DFT results

SOGGA gives the (001) intermetallic ThPt2 surface (I4/mmm) (thickness t = 21.5 Å) a calculated band gap of 0.00 eV. Experimentally, bulk ThPt2 (I4/mmm) has a band gap of 0 eV (metallic, no gap).

DFT (LDA) predicts that a (100)-oriented film of KLiS (potassium lithium sulfide) (t ≈ 13 Å, outermost K atoms replaced with Cs) has a calculated band gap of 2.43 eV.

MS-B86bl gives the (10-11) surface of Y2C electride (R-3m) (9.1 Å film) a calculated band gap of 0.00 eV. When bulk Y2C (R-3m) is measured, the band gap is 0 eV (metallic, no gap).

HISS predicts that the (101) Cd2GeSe4 surface (I-42m) (thickness t = 15.7 Å) has a calculated band gap of 2.79 eV.

AM05 predicts that CaRuPb2O6 (P21/c) has a calculated band gap of 0.00 eV.

DFT-PBEsol gives the (100) intermetallic Mn2Fe3 surface (C2/m) (thickness t = 11.5 Å) a calculated band gap of 0.00 eV.

TASK predicts that a (100) slab of PuPd2Si2 (plutonium palladium silicide) (I4/mmm) (thickness t = 8.1 Å) (remark: not the ground state) has a calculated band gap of 0.00 eV.

DFT-HSE06 predicts that Sc2KRbAs2O (I4mm) has a calculated band gap of 0.66 eV.